First-principles data

| crystal | symmetry | method | theoretical bandgap energy [eV] | expt. |
|---|---|---|---|---|
| CuNbN2 | #166 | HSE | 1.28 | optical gap = 1.3 eV (optical absorption onset) |
| CsAuTe2 | P4/mbm | HSE | 1.32 | - |
| TaNiPt | #11 | r²SCAN | 0.00 | - |
| LiScS2 | #166 | DD-r2SCANH | 2.91 | - |
| Na2PtO2F2 | #55 | HSE | 3.04 | - |
| thortveitite-type magnesium pyroarsenate | - | r²SCAN | 4.31 | - |
| KPd2O3 | R-3m | r2SCAN+rVV10 | 0.66 | - |
| Cs2Sn5S11 | P1 | HSE | 2.26 | - |
| thorium silicate | #88 | HSE | 6.82 | - |
| SrBeO2 | I-42d | HSE | 6.40 | - |
| tetragonal CsAuBr3 perovskite | #139 | HSEsol | 1.22 | optical gap = 1.6 eV (distorted perovskite, optical reflectivity) |
| potassium orthovanadate | #121 | GW (G0W0 from HSE06) | 6.73 | - |
| CaPtBe2 | #166 | HSE | 0.00 | - |
| KPbO(BO3) | P21/m | r²SCAN | 1.39 | - |
| CsTaI6 | #163 | r2SCAN+rVV10 | 1.34 | - |
| MgCd2WO6 | #12 | r2SCANh | 3.59 | - |
| Ba3NiO5 | #140 | r2SCAN+U | 0.00 | - |
| K3CuO2 | P42/mnm | HSE | 3.28 | - |
| ThGeO4 | P4/nbm | DD-r2SCANH with spin-orbit coupling | 7.07 | - |
| Hg2TiI6 | #2 | vdW-DF3-opt2 | 0.58 | - |
| Be2BCN | #194 | HSE | 2.20 | - |
| potassium triiodide | #62 | HSE | 2.51 | - |
| Rb4Th3O8 | #166 | GGA-PBE | 2.97 | - |
| LiFeP3O9 | #1 | r2SCAN+U | 3.42 | - |